Simulation summary

When Sr2AgAs in R-3m is calculated with TPSSh, the V/N is 35 Å^3/atom. We ran hybrid DFT (HSE06) on K2ThCu2S4 in C2/m and found that its V/N is 23 Å^3/atom. We ran hybrid DFT (HSE06) on ThCr2Si2-type SrRh2As2 ([001] axis strained uniaxially by +2.4%) and found that its V/N is 20 Å^3/atom. When Rb2CsKAg4Se4 in C2/m is calculated with DFT (r2SCAN), the V/N is 30 Å^3/atom. When SrCaI4 in P2/m ((100) in-plane biaxial strain of +2%) is calculated with rVV10, the V/N is 43 Å^3/atom. When HfAlSi in P3212 is calculated with PET-OMat-S (machine-learned potential), the V/N is 17 Å^3/atom. We ran DFT (r2SCAN) on HgP2 in Pna21 and found that its V/N is 23 Å^3/atom. We ran DFT (PBEsol) on tellurium dioxide (TeO2) in C2 (remark: doubtful: it relaxed to a cell whose proportions differ from the given one's by over 8%) and found that its V/N is 15 Å^3/atom. In experiments on TeO2 (P41212), the volume is 14.66 Å³/atom (diffraction). We ran DFT (PBEsol) on SrAl4S7 in C2/c and found that its V/N is 24 Å^3/atom. When Nb4W5 in P-3m1 is calculated with DFT (r2SCAN), the V/N is 17 Å^3/atom. When tetragonal SRO in I4/mcm ((110) in-plane biaxial strain of +1%) is calculated with DFT (r2SCAN), the V/N is 12 Å^3/atom. As measured, unstrained SrRuO3 (Pnma) has a volume of 12.08 Å³/atom (diffraction). When ScAl2N3 in Imm2 is calculated with DFT (PBEsol), the V/N is 12 Å^3/atom. We ran DFT (r2SCAN) on CeSnO4 in P4/mmm (-1.5% biaxial strain in the (001) plane) and found that its V/N is 12 Å^3/atom. We ran DFT (PBEsol) on NbPt2Al3 in P4/mmm and found that its V/N is 15 Å^3/atom. When Rh4Au in I4/m is calculated with hybrid DFT (HSE06), the V/N is 14 Å^3/atom. When HfZrP2S2 in Imm2 is calculated with DFT (r2SCAN), the V/N is 18 Å^3/atom. When Cs3RbPd2Te4 in C2 is calculated with DFT (PBEsol), the V/N is 36 Å^3/atom. We ran HISS on RuRh2Ga3 in P4/mmm and found that its V/N is 13 Å^3/atom. We ran N12 on Eu2FeH6 in Fm-3m ((001) in-plane biaxial strain of -1%) and found that its V/N is 10 Å^3/atom. We ran hybrid DFT (HSE06) on bcc tantalum metal ((111) in-plane biaxial strain of -1%) and found that its V/N is 18 Å^3/atom. In experiments on unstrained Ta (Im-3m), the volume is 18.06 Å³/atom (diffraction). When NaBeP in P4/nmm is calculated with MACE-MPA-0 (machine-learned potential), the V/N is 16 Å^3/atom. When In3Al2N2Sb3 in R3m is calculated with DFT (r2SCAN), the V/N is 24 Å^3/atom. We ran hybrid DFT (HSE06) on SrAlGa4 in P6/mmm and found that its V/N is 21 Å^3/atom. We ran SG4 on InBPSb in Pmm2 and found that its V/N is 20 Å^3/atom.